Calculations on MnNbO4 (P-1) with derived from a Pourbaix diagram (r2SCAN+U, with tabulated energies of ions and oxides) yield a maximum Pourbaix decomposition energy per Mn atom at pH 0 from 1.23 to 1.8 V of 1.42 eV.